Within PBEsol, a (21-30) slab of hexagonal SnCu2Li [P63/mmc, #194] is found to have a work function of 3.86 eV.

Within r2SCAN, LuPt [Pnma] is found to have a net magnetic moment of 0.00 μB per atom.

The (0001) surface of Hf3GaC2 [P63/mmc] was studied in r2SCAN, where its adsorption energy of O by r2SCAN equals -3.794 eV.

A (2-1-12) slab of trigonal Bi2SrO6 [P-31m, #162] was studied in r2SCAN, where its surface energy equals 0.83 J/m².

Measurements on TaON (C2/m) find a smallest direct gap of 2.59 eV (powder, optical). Within HSE06, gamma-TaON is found to have a computed least direct gap of 3.64 eV.

Within r2SCAN+rVV10, triclinic N8O16PtAs7F48 [P-1, #2] is found to have a bulk modulus of 21 GPa.

monoclinic Ta5Ti [P21/m, #11] was studied in r2SCAN, where its adsorption energy of H by r2SCAN equals -1.153 eV.

Within r2SCAN, tetragonal FeCa2LiN2 [P42/mnm, #136] is found to have a largest atomic moment of 2.42 μB, a magnetisation of 0.00 T and a lead of parallel spins over the best other order of -1 meV per magnetic atom.

Within r2SCAN, tetragonal Sn2Sc4N [I4/mmm, #139] is found to have a density of 5.01 g/cm³, an energy above competing phases of 5 meV/atom, a cohesive energy of 5.07 eV/atom and a states at Fermi level of 0.75 per eV per atom.

Within r2SCAN+rVV10, Pb4MnSn11Te16 [Cm] is found to have a bulk modulus of 36 GPa.

monoclinic NbHoO4 [C2/c, #15] was studied in r2SCAN, where its density equals 7.35 g/cm³ and its energy above competing phases equals -117 meV/atom.

Within r2SCAN, tetragonal Al4CoFe2 [I4/mmm, #139] is found to have a shear modulus of 79 GPa and a Young's modulus of 193 GPa.

orthorhombic La3N2Cl3 [Cmcm, #63] was studied in derived from HSE06, and from the study of self-trapping (r2SCAN+rVV10, with the carrier's self-interaction removed), with any spin-orbit correction, where its computed band gap, with any spin-orbit shift, less the depth of the self-trapped hole's level equals 2.30 eV.

Within r2SCAN, Zn3BeS4 [R3m] is found to have a density of 3.78 g/cm³, an energy above competing phases of 36 meV/atom and a cohesive energy of 3.50 eV/atom.

tetragonal Au2SrSe2 [I41/amd, #141] was studied in HSE06, where its computed least direct gap equals 2.56 eV and its computed band gap with spin-orbit coupling equals 2.20 eV.

calcium ferrite-type Al2MgO4 was studied in HSE06, where its computed band gap equals 7.18 eV.

orthorhombic CuLaBaSe3 [Pnma, #62] was studied in HSE06, where its computed least direct gap equals 1.66 eV.

Within r2SCAN+U, orthorhombic V3NbO8 [Amm2, #38] is found to have a volume of 10.5 Å³ per atom.

Within r2SCAN+rVV10, tetragonal Ga2Ta3 [P4/mbm, #127] is found to have a formation energy of -0.38 eV per atom.

orthorhombic GaCdSbS [Pmn21, #31] was studied in r2SCAN+rVV10, where its computed least direct gap equals 0.63 eV.

Within r2SCAN+rVV10, a (130) slab of orthorhombic InMgAgSe3 [C2221, #20] is found to have an ionization potential of 5.87 eV.

orthorhombic Ag2GeSeS2 [Cmc21, #36] was studied in HSE06, where its computed band gap equals 1.45 eV.

KSbCl4 [P2/c] was studied in vdW-DF3-opt2, where its net magnetic moment equals 0.00 μB per atom.

Within r2SCAN+rVV10, a (001) slab of tetragonal ZrOS is found to have a semilocal electron affinity of 5.70 eV and a semilocal ionisation energy of 6.70 eV.

Within PBEsol, cubic SnCu4Sc [F-43m, #216] is found to have a formation energy of -0.23 eV per atom.

Sc5Sb2 [C2/c] was studied in r2SCAN+rVV10, where its volume equals 23.9 Å³ per atom.

Within r2SCAN+rVV10, orthorhombic BaBF5 [Pmn21, #31] is found to have a density of 4.35 g/cm³, an energy above competing phases of -9 meV/atom and a cohesive energy of 5.55 eV/atom.

Cr4Al13Si4 [F-43m] was studied in r2SCAN, where its volume equals 15.2 Å³ per atom.

A dilute Ni solute in rhombohedral Ti2ZrC2 [R-3m, #166] was studied in r2SCAN, where its heat of solution of Ni equals -0.13 eV, its heat of solution of Ni at saturation equals 0.75 eV and its change of volume by one atom of Ni equals 5.5 Å³.

Within r2SCAN, chalcopyrite GaLiTe2 is found to have a density of 4.57 g/cm³, an energy above competing phases of -30 meV/atom and a cohesive energy of 2.98 eV/atom.

orthorhombic AlEr2Te [Cmcm, #63] was studied in r2SCAN, where its bulk modulus equals 68 GPa.

tetragonal V3Rb5O10 [P41212, #92] was studied in r2SCAN+U, where its bulk modulus equals 31 GPa.